First-principles data

In experiments on InSb (zincblende, F-43m), the density is 5.7751 g/cm³ (300 K). When InSb (space group Pmna) is calculated with r²SCAN, the crystallographic density Dx is 6.974 g/cm3, the average nearest-neighbor distance ⟨dNN⟩ is 3.029 angstrom, the a is 5.811 angstrom, the length of lattice vector b is 24.55 angstrom, the c lattice constant is 3.159 angstrom and the avg. NN distance at the In site (6 neighbors) is 3.168 angstrom.

We ran GGA-PBEsol on PdNi2Co (space group P4/mmm) and found that its crystallographic density Dx is 10.19 g/cm3, its average nearest-neighbor distance ⟨dNN⟩ is 2.461 angstrom, its a is 2.563 angstrom, its c lattice constant is 7.014 angstrom and its avg. NN distance at the Ni site (12 neighbors) is 2.537 angstrom.

When Sr2In2S5 (space group Ima2) is calculated with r²SCAN, the crystallographic density Dx is 3.979 g/cm3, the average nearest-neighbor distance ⟨dNN⟩ is 2.598 angstrom, the a is 18.14 angstrom, the length of lattice vector b is 7.419 angstrom, the c lattice constant is 7.009 angstrom and the avg. 1NN shell distance (S site) is 2.690 angstrom.

We ran GGA-PBEsol on Pb2PtLa (space group P4/nmm) and found that its crystallographic density Dx is 11.85 g/cm3, its average nearest-neighbor distance ⟨dNN⟩ is 2.874 angstrom, its a is 4.504 angstrom, its c lattice constant is 10.34 angstrom and its avg. 1NN shell distance (Pb site) is 2.990 angstrom.

Measurements on unstrained GaAs (F-43m) find a density of 5.32 g/cm³ (semi-insulating). We ran r²SCAN on SC16 GaAs (space group Pa-3) (+2% uniaxial strain along [110]) and found that its crystallographic density Dx is 5.628 g/cm3, its average nearest-neighbor distance ⟨dNN⟩ is 2.417 angstrom, its minimum first-shell distance around As is 2.413 angstrom, its longest As bond length in the first coordination shell is 2.546 angstrom and its strain averaged over the two transverse directions is -0.387 %.

We ran r²SCAN on Ni2RuAl4 (space group R3m) and found that its crystallographic density Dx is 5.755 g/cm3, its average nearest-neighbor distance ⟨dNN⟩ is 2.475 angstrom, its a is 2.761 angstrom, its c lattice constant is 42.80 angstrom and its avg. NN distance at the Ru site (12 neighbors) is 2.665 angstrom.

In the lab, Te (hexagonal (trigonal symmetry), P3121) shows a density of 6.24 g/cm³ (298 K). When Te (space group Pnnm) is calculated with r²SCAN+D3(BJ), the crystallographic density Dx is 5.324 g/cm3, the average nearest-neighbor distance ⟨dNN⟩ is 2.752 angstrom, the a is 4.834 angstrom, the length of lattice vector b is 11.51 angstrom, the c lattice constant is 17.17 angstrom and the avg. NN distance at the Te site (2 neighbors) is 2.758 angstrom.

We ran GGA-PBEsol on MgPb2ZnSe4 (space group I-4) and found that its crystallographic density Dx is 5.575 g/cm3, its average nearest-neighbor distance ⟨dNN⟩ is 2.592 angstrom, its a is 6.465 angstrom, its c lattice constant is 11.69 angstrom and its avg. NN distance at the Se site (4 neighbors) is 2.729 angstrom.

We ran HSE on Al2Hg3Se6 (space group R3) and found that its crystallographic density Dx is 6.081 g/cm3, its average nearest-neighbor distance ⟨dNN⟩ is 2.467 angstrom, its a is 7.300 angstrom, its c lattice constant is 20.05 angstrom and its avg. NN distance at the Hg site (4 neighbors) is 2.667 angstrom.

When Ti2NbSSe5 (space group P3m1) is calculated with r²SCAN+rVV10, the crystallographic density Dx is 5.261 g/cm3, the average nearest-neighbor distance ⟨dNN⟩ is 2.539 angstrom, the a is 3.505 angstrom, the c lattice constant is 18.26 angstrom and the avg. NN distance at the Nb site (6 neighbors) is 2.604 angstrom.

We ran r²SCAN on SnIr7 (space group Fm-3m) (+0.8% uniaxial strain along [110]) and found that its crystallographic density Dx is 20.37 g/cm3, its average nearest-neighbor distance ⟨dNN⟩ is 2.758 angstrom, its minimum first-shell distance around Ir is 2.758 angstrom, its longest Ir bond length in the first coordination shell is 2.782 angstrom and its strain averaged over the two transverse directions is -0.211 %.

When AgZn2Au (space group P4/mmm) is calculated with r²SCAN, the crystallographic density Dx is 11.59 g/cm3, the average nearest-neighbor distance ⟨dNN⟩ is 2.720 angstrom, the a is 3.161 angstrom, the c lattice constant is 6.247 angstrom and the avg. NN distance at the Ag site (10 neighbors) is 2.816 angstrom.

We ran GGA-PBEsol on Ni4PtPdMn4 (space group P4/m) and found that its crystallographic density Dx is 10.16 g/cm3, its average nearest-neighbor distance ⟨dNN⟩ is 2.510 angstrom, its a is 6.025 angstrom, its c lattice constant is 3.403 angstrom and its avg. NN distance at the Pd site (8 neighbors) is 2.580 angstrom.

When Nb2ReSe4Te2 (space group P3m1) is calculated with r²SCAN+rVV10, the crystallographic density Dx is 7.271 g/cm3, the average nearest-neighbor distance ⟨dNN⟩ is 2.633 angstrom, the a is 3.516 angstrom, the c lattice constant is 20.12 angstrom and the avg. NN distance at the Re site (6 neighbors) is 2.678 angstrom.

When C4Cl3CoO4Ge (space group R3) is calculated with r²SCAN+D3(BJ), the crystallographic density Dx is 2.340 g/cm3, the average nearest-neighbor distance ⟨dNN⟩ is 1.501 angstrom, the a is 9.843 angstrom, the c lattice constant is 8.879 angstrom and the avg. NN distance at the Ge site (4 neighbors) is 2.201 angstrom.

We ran r²SCAN on Nb2PtAl3 (space group P63/mmc) and found that its crystallographic density Dx is 8.215 g/cm3, its average nearest-neighbor distance ⟨dNN⟩ is 2.623 angstrom, its a is 5.196 angstrom, its c lattice constant is 7.987 angstrom and its avg. NN distance at the Pt site (6 neighbors) is 2.520 angstrom.

Experimentally, Ba3P2O8 (R-3m) has a density of 5.25 g/cm³ and a = 5.602, c = 20.988 Å (300 K, diffraction). We ran HSE on mazorite (Ba3P2O8) and found that its crystallographic density Dx is 5.214 g/cm3, its average nearest-neighbor distance ⟨dNN⟩ is 1.799 angstrom, its a is 5.619 angstrom, its c lattice constant is 21.04 angstrom and its avg. NN distance at the P site (4 neighbors) is 1.542 angstrom.

We ran HSE on GaAlIn2P2As2 (space group Cmm2) and found that its crystallographic density Dx is 4.627 g/cm3 and its average nearest-neighbor distance ⟨dNN⟩ is 2.455 angstrom.

When Ir2Np (space group R-3m) is calculated with GGA-PBEsol, the crystallographic density Dx is 20.03 g/cm3, the average nearest-neighbor distance ⟨dNN⟩ is 2.775 angstrom, the a is 5.254 angstrom, the c lattice constant is 12.93 angstrom and the avg. NN distance at the Ir site (6 neighbors) is 2.631 angstrom.

We ran r²SCAN on Al3GaSbAs3 (space group P3m1) and found that its crystallographic density Dx is 4.220 g/cm3, its average nearest-neighbor distance ⟨dNN⟩ is 2.486 angstrom, its a is 4.090 angstrom, its c lattice constant is 13.51 angstrom and its avg. NN distance at the Sb site (4 neighbors) is 2.606 angstrom.

We ran r²SCAN on NbTi5C3 (space group P31m) and found that its crystallographic density Dx is 5.095 g/cm3, its average nearest-neighbor distance ⟨dNN⟩ is 2.121 angstrom, its a is 5.307 angstrom, its c lattice constant is 4.921 angstrom and its avg. NN distance at the Ti site (3 neighbors) is 2.119 angstrom.

We ran r²SCAN on CaHfN2 (space group I41/amd) and found that its crystallographic density Dx is 7.959 g/cm3, its average nearest-neighbor distance ⟨dNN⟩ is 2.214 angstrom, its a is 4.654 angstrom, its c lattice constant is 9.499 angstrom and its avg. NN distance at the Ca site (4 neighbors) is 2.336 angstrom.

When VBO3 (space group R-3) is calculated with r²SCAN (remark: not the ground state), the crystallographic density Dx is 4.053 g/cm3, the average nearest-neighbor distance ⟨dNN⟩ is 1.510 angstrom, the a is 4.630 angstrom, the c lattice constant is 14.53 angstrom and the avg. NN distance at the V site (6 neighbors) is 2.031 angstrom.

We ran r²SCAN on Al5Cu3 (space group C2/m) and found that its crystallographic density Dx is 4.846 g/cm3, its average nearest-neighbor distance ⟨dNN⟩ is 2.570 angstrom, its a is 11.34 angstrom, its length of lattice vector b is 2.769 angstrom, its c lattice constant is 8.761 angstrom and its β angle of the conventional unit cell is 125.8 degrees.

We ran r²SCAN on In2AgBa2O6 (space group C2/m) and found that its crystallographic density Dx is 5.333 g/cm3, its average nearest-neighbor distance ⟨dNN⟩ is 2.171 angstrom, its a is 12.30 angstrom, its length of lattice vector b is 6.015 angstrom, its c lattice constant is 6.196 angstrom and its β angle of the conventional unit cell is 105.9 degrees.

We ran r²SCAN on Ni4CoAl5 (space group P4/mmm) and found that its crystallographic density Dx is 6.125 g/cm3, its average nearest-neighbor distance ⟨dNN⟩ is 2.468 angstrom, its a is 2.844 angstrom, its c lattice constant is 14.36 angstrom and its avg. NN distance at the Co site (12 neighbors) is 2.587 angstrom.

When CdPu3 (space group P4mm) is calculated with GGA-PBEsol, the crystallographic density Dx is 16.35 g/cm3, the average nearest-neighbor distance ⟨dNN⟩ is 2.683 angstrom, the a is 4.501 angstrom, the c lattice constant is 4.236 angstrom and the avg. NN distance at the Cd site (12 neighbors) is 3.161 angstrom.

We ran r²SCAN on Ni2PtSi (space group Pmma) (remark: doubtful: the cell's symmetry or starting geometry may have kept it from a lower structure) and found that its crystallographic density Dx is 11.85 g/cm3, its average nearest-neighbor distance ⟨dNN⟩ is 2.431 angstrom, its a is 3.757 angstrom, its length of lattice vector b is 3.529 angstrom, its c lattice constant is 7.199 angstrom and its avg. NN distance at the Pt site (6 neighbors) is 2.521 angstrom.

As measured, ZnSe (F-43m) has a density of 5.26 g/cm³ (300 K). We ran r²SCAN on ZnSe (space group P63/mmc) and found that its crystallographic density Dx is 6.321 g/cm3, its average nearest-neighbor distance ⟨dNN⟩ is 2.667 angstrom, its a is 3.780 angstrom, its c lattice constant is 6.128 angstrom and its closest interatomic contact involving zinc is 2.667 angstrom.

When Ti3ZrB2 (space group P1) (P1 order with 41% unlike pairs) is calculated with r²SCAN, the crystallographic density Dx is 5.069 g/cm3, the average nearest-neighbor distance ⟨dNN⟩ is 2.190 angstrom, the a is 5.601 angstrom, the length of lattice vector b is 5.603 angstrom and the c lattice constant is 6.120 angstrom.

We ran r²SCAN on Pb4CaTe5 (space group R-3m) and found that its crystallographic density Dx is 7.240 g/cm3, its average nearest-neighbor distance ⟨dNN⟩ is 3.249 angstrom, its a is 4.603 angstrom, its c lattice constant is 56.51 angstrom and its avg. NN distance at the Pb site (6 neighbors) is 3.268 angstrom.

When Co4FeZr (space group F-43m) is calculated with GGA-PBEsol, the crystallographic density Dx is 8.656 g/cm3, the average nearest-neighbor distance ⟨dNN⟩ is 2.477 angstrom, the a is 6.647 angstrom and the avg. NN distance at the Zr site (16 neighbors) is 2.788 angstrom.